Crystal, Symmetry, Theory, Result, measured
Li3AsF6, Fmm2, r2SCAN, density 3.07 g/cc; E_hull (compound itself excluded from the hull) 42 meV per atom, -
Li2TlBO4, I-42m, r2SCAN, formation enthalpy -1.89 eV/atom, -
Pt2IrTe4, R-3m, r²SCAN+rVV10, density 11.07 g/cc; E_hull (compound itself excluded from the hull) 32 meV per atom; cohesive energy Ec 4.60 eV/atom; density of states at the Fermi energy 0.58 per eV per atom, -
GdHSe2, Cmc21, r²SCAN+rVV10, formation enthalpy -1.30 eV/atom, -
vacancy-ordered double perovskite Rb2TeCl6, Fm-3m, HSEsol, calculated Eg 3.25 eV, "optical gap = 2.38 eV (300 K, diffuse reflectance)"
Tl4TbTe5, P3m1, r²SCAN+rVV10, density 7.62 g/cc; density of states at the Fermi energy 0.594 per eV per atom, -
HgCdB4O8, P-4, r2SCAN, mean atomic volume 9.4 Å^3/atom, -
Cs2Hg3Te4, Pbcn, r²SCAN+rVV10, formation enthalpy -0.64 eV/atom, -